Simulation summary

1. trigonal Ge<sub>3</sub>C (11-20) (space group P3m1), 3.6 Å thick layer: PET-OMat-S (machine-learned potential) surface formation energy 0.38 J/m^2
2. tetragonal Sn<sub>4</sub>PbSe<sub>5</sub> (space group I4/mmm), substitutional arsenic on the selenium site (next to 4 Pb and 2 Sn), 20% As doping: GGA-PBEsol (remark: doubtful) total spin moment m<sub>s</sub> of the cell 0.111 μB, highest spin moment of any atom 0.034 μB
3. rock salt PbS (001), 14.9 Å thick layer: r²SCAN surface formation energy 0.25 J/m^2
4. trigonal Al<sub>2</sub>WHf<sub>3</sub>C<sub>2</sub> (space group P3m1), substitutional silicon on the carbon site (next to 3 Hf and 3 W), 25% Si doping: revPBE DOS near E<sub>F</sub> (about ±0.4 eV) 0.408 states/eV per atom
5. Ba2NaAgCu2O4 (space group P-1): r²SCAN theoretical width of the largest electronic gap close to E<sub>F</sub> 1.879 eV, theoretical energy of the lowest unoccupied state relative to the highest occupied state 1.879 eV
6. orthorhombic Ge<sub>2</sub>NBr (space group Pmn2<sub>1</sub>): rVV10 incompressibility 28 GPa
7. tetragonal Pb<sub>2</sub>Mn<sub>2</sub>Ca (100) (space group I4/mmm), 4.5 Å thick layer: GGA-PBE (remark: not the ground state) average nearest-neighbor distance 2.919 Å, film thickness measured between the outermost atomic centers 3.383 Å, separation of the closest pair of atoms 2.800 Å
8. L10-ordered GaMn (110), 7.7 Å thick layer: r²SCAN (remark: doubtful: it includes the strain energy of another functional's geometry) surface formation energy 1.25 J/m^2
9. orthorhombic WTa (100) (space group Cmmm), 9.6 Å thick layer: PET-MAD-S 1.6 (machine-learned potential) surface formation energy 3.51 J/m^2
10. monoclinic MgGeO<sub>3</sub> (space group C2/m): GGA-PBE (remark: doubtful) hole effective mass (harmonic mean over directions) 3.089 m_e
11. hexagonal PdMnGe (10-10) (space group P-62m), 4.0 Å thick layer: LDA DOS near E<sub>F</sub> (about ±0.2 eV) 0.691 states/eV per atom, spin polarization near the Fermi level -40.04 %, highest spin moment of any atom 3.476 μB
12. rhombohedral ordered Sn<sub>0.25</sub>Si<sub>0.25</sub>Ge<sub>0.5</sub> (space group R3m), neutral germanium-on-silicon antisite, pure-element reservoirs, 28-atom supercell: PET-MAD-S 1.6 (machine-learned potential) ΔE<sub>f</sub> -0.12 eV
13. SnS2, neutral S-on-Sn antisite in a sheet, 36-atom cell, Sn-rich: PET-MAD-S 1.6+D3(BJ) (machine-learned potential) ΔE<sub>f</sub> 4.11 eV
14. MgZn2-type Ru<sub>2</sub>Zr: GGA-PBE DOS near E<sub>F</sub> (about ±0.4 eV) 1.009 states/eV per atom
15. orthorhombic Ti<sub>2</sub>Pb<sub>2</sub>O<sub>5</sub>S (space group Amm2): r2SCAN+rVV10 (remark: doubtful) CBM effective mass 1.01 m_e
16. tetragonal AlGaLi<sub>2</sub>Te<sub>4</sub> (space group I-4), neutral lithium-on-gallium antisite, pure-element reservoirs, 32-atom supercell: PBE+D3(BJ) (remark: doubtful: it includes the strain energy of another functional's geometry) ΔE<sub>f</sub> 1.24 eV
17. rhombohedral ordered Si<sub>0.5</sub>Ge<sub>0.375</sub>Sn<sub>0.125</sub> (space group R3m): r²SCAN theoretical width of the largest electronic gap close to E<sub>F</sub> 0.400 eV, theoretical energy of the lowest unoccupied state relative to the highest occupied state 0.400 eV
18. trigonal Al<sub>2</sub>NP (11-20) (space group P3m1), 6.9 Å thick layer: rSCAN ionization potential (IP) 5.55 eV
19. monoclinic Mo<sub>3</sub>Nb<sub>2</sub>ZrC<sub>6</sub> (space group P2/m): WC (remark: doubtful: it includes the strain energy of another functional's geometry) E<sub>f</sub> -0.33 eV atom⁻¹
20. monoclinic BiSb<sub>3</sub>Se<sub>2</sub>Te<sub>4</sub> (space group Cm): GGA-PBE separation of the closest pair of atoms 2.809 Å
21. beta-Si<sub>3</sub>N<sub>4</sub> (0001), 5.8 Å thick layer: HSE06@PBE ionization potential (IP) 7.08 eV
22. orthorhombic Zr<sub>3</sub>CN<sub>2</sub> (001) (space group Immm), 9.8 Å thick layer: GGA-PBEsol surface formation energy 2.69 J/m^2
23. cubic TaAlPb<sub>2</sub>O<sub>6</sub> (space group Fm-3m): r²SCAN hole effective mass (harmonic mean over directions) 0.465 m_e, polycrystalline shear modulus in the Voigt-Reuss-Hill approximation 100.6 GPa, polycrystalline Young's modulus (Hill) 256.9 GPa, elastic stiffness constant C<sub>11</sub> 296.5 GPa, elastic stiffness constant C<sub>12</sub> 139.4 GPa, elastic stiffness constant C<sub>44</sub> 118.7 GPa
24. cubic ZrB<sub>12</sub> (001) (space group Fm-3m), 11.1 Å thick layer: MACE-MPA-0 (machine-learned potential) surface formation energy 3.09 J/m^2
25. orthorhombic TiNb (100) (space group Cmmm), 8.1 Å thick layer: LDA vacuum work function 3.18 eV
26. monoclinic Ni<sub>3</sub>Fe<sub>4</sub> (110) (space group C2/m), 3.9 Å thick layer: GGA-PBE surface formation energy 2.10 J/m^2
27. monoclinic ordered Si<sub>0.5</sub>Ge<sub>0.2</sub>Sn<sub>0.3</sub> (space group Cm): MACE-MPA-0 (machine-learned potential) polycrystalline shear modulus in the Voigt-Reuss-Hill approximation 28.05 GPa, polycrystalline Young's modulus (Hill) 73.41 GPa, Voigt-Reuss-Hill Poisson ratio ν<sub>VRH</sub> 0.309, Vickers hardness H<sub>V</sub> from an empirical formula 4.235 GPa
28. tetragonal WTiO<sub>4</sub> (100) (space group P-42<sub>1</sub>m), 9.6 Å thick layer: GGA-PBE theoretical electronic band gap 0.00 eV
29. LiMoC2 (space group R-3m), (11-20) surface, 9.2 Å film: GGA-PBEsol surface formation energy 1.27 J/m^2
30. 3R-MoSe<sub>2</sub>, ultrathin sheet, layer count 2: r2SCAN+rVV10 (remark: doubtful) electron affinity (EA) 4.07 eV
31. hexagonal ordered Mg<sub>0.5</sub>Zn<sub>0.5</sub>O (11-20) (space group P-6m2), 7.0 Å thick layer: HSE06@PBE theoretical lowest direct band-gap energy E<sub>dir</sub> 4.080 eV [observed: Mg0.5Zn0.5O (alloy, P63mc): band gap 4.5 eV (film)]
32. trigonal SrGe<sub>2</sub>: PET-OMat-S (machine-learned potential) volume 26.0 Å³ per atom [observed: volume 25.11 Å³/atom (diffraction)]